Simulation summary

According to r2SCAN, LiPt2Sn (space group P63/mmc) (+1.5% biaxial strain in the (0001) plane) has a half-trace of the in-plane stress tensor (compression negative) of 3.291 GPa.

According to PBE, rhombohedral MgZnNI (space group No. 160) has a mean atomic volume of 17.6 Å³ per atom.

At the PBEsol level, YLuO3 (space group P3m1) shows a calculated minimum direct band gap of 4.407 eV.

According to LDA, an ultrathin sheet of molybdenum ditelluride has an E$_{vac}$ − E$_{CBM}$ of 3.91 eV.

According to LDA, an ultrathin sheet of molybdenum diselenide has a ΔE$_{f}$ of -0.69 eV atom⁻¹.

According to vdW-DF2, monoclinic TiSi$_{3}$O$_{8}$ (space group No. 12) (cell parameters taken from TiGe$_{3}$O$_{8}$) has a calculated minimum direct band gap of 1.400 eV.

At the GW (G0W0 from PBE) level, cubic rubidium lead triiodide shows a calculated minimum direct band gap of 2.024 eV.

According to PBEsol, an ultrathin sheet of ferrous iodide (ε$_{xx}$ = +2%, other strain components zero, x ∥ shortest lattice vector) has an E$_{vac}$ − E$_{F}$ of 4.91 eV.

According to rVV10, SnGeO2 (space group P4/nmm) (-1.5% biaxial strain in the (001) plane) has an ε$_{zz}$ (z normal to the (001) plane) of 1.149 %.

According to PBE, trigonal MnCdPI (space group No. 156) (cell parameters taken from MnNiPI) has an average DOS within approximately ±0.2 eV of the Fermi level of 0.588 states/eV per atom, a Fermi velocity averaged over the Fermi surface of 3.081 10⁵ m/s, a spin polarization near the Fermi level of -9.83 % and a largest atomic spin magnetic moment of 2.780 μB.

According to PET-OMat-S (machine-learned potential), tetragonal NbNi$_{9}$Ga$_{2}$ intermetallic (space group No. 123) (under biaxial strain of +1% in the (001) plane) has a mean atomic volume of 11.8 Å³ per atom.

According to PBE, tetragonal PtCu intermetallic (space group No. 123) (external pressure of 9 GPa) has a frequency of the lowest Γ-point optical mode (negative values denote imaginary frequencies) of 162.7 cm^-1.

At the r2SCAN+rVV10 level, monoclinic ordered Hf$_{0.5}$Zr$_{0.5}$N (space group No. 12) shows an average DOS within approximately ±0.2 eV of the Fermi level of 0.241 states/eV per atom.

At the MACE-MPA-0 (machine-learned potential) level, monoclinic calcium hafnium tantalum oxide (CaHfTa$_{2}$O$_{8}$) (space group No. 3) shows a frequency of the lowest Γ-point optical mode (negative values denote imaginary frequencies) of 88.77 cm^-1.

At the PBE+D3(BJ) level, monoclinic TaMo$_{3}$S$_{6}$Se$_{2}$ (space group No. 6) (under biaxial strain of -2% in the (001) plane) shows an E(ε) − E(0) of 12.06 meV atom⁻¹ and a half-trace of the in-plane stress tensor (compression negative) of -5.475 GPa.

According to HSE06@PBE, tetragonal magnesium hafnium nitride (MgHfN$_{2}$) (space group No. 122) has a calculated minimum direct band gap of 3.835 eV.

At the PET-OMat-S (machine-learned potential) level, trigonal titanium tantalum carbide (TiTaC) (space group No. 156) shows a VRH shear modulus G of 83.26 GPa, a VRH-averaged elastic modulus E of 216.8 GPa, a stiffness matrix element C11 of 375.0 GPa, a stiffness matrix element C12 of 90.43 GPa, a stiffness matrix element C13 of 87.05 GPa and a stiffness matrix element C33 of 363.0 GPa.

At the PBE level, a sheet of W2Mo2Se3STe4 (+1% biaxial strain in its plane) (remark: doubtful) shows a valence band maximum below the vacuum level of 5.49 eV.

At the revPBE level, Hf2Au (space group I4/mmm) (+1.5% biaxial strain in the (001) plane) (remark: without LO-TO splitting) shows a highest phonon wavenumber at q = 0 (without LO–TO splitting) of 164 cm^-1.

At the LDA level, cubic chromium indium nitride (Cr$_{3}$InN) (space group No. 221) shows an average DOS within approximately ±0.2 eV of the Fermi level of 1.066 states/eV per atom, a VRH shear modulus G of 132.5 GPa, a VRH-averaged elastic modulus E of 340.6 GPa, a stiffness matrix element C11 of 492.5 GPa, a stiffness matrix element C12 of 150.2 GPa and a stiffness matrix element C44 of 111.6 GPa.

According to PBE+U, tetragonal europium strontium oxide (EuSrO$_{2}$) (space group No. 123) has a net magnetization of 1.75 μ_B/atom.

At the PBEsol level, MnCoSi (space group F-43m) shows a mean atomic volume of 12.8 Å³ per atom. In the lab, MnCoSi (Pnma) shows a volume of 12.34 Å³/atom (diffraction).

At the r2SCAN+D3(BJ) level, WHfSe2Te2 (space group P-6m2) (-2% uniaxial strain along [11-20]) shows an average DOS within approximately ±0.2 eV of the Fermi level of 0.276 states/eV per atom, an E(ε) − E(0) of 1.786 meV atom⁻¹ and a uniaxial stress (tension positive) of -0.575 GPa.

At the GLLB-SC level, trigonal silver copper chloride (AgCuCl$_{2}$) (space group No. 156) (external pressure of 4 GPa) shows a calculated band gap of 2.06 eV.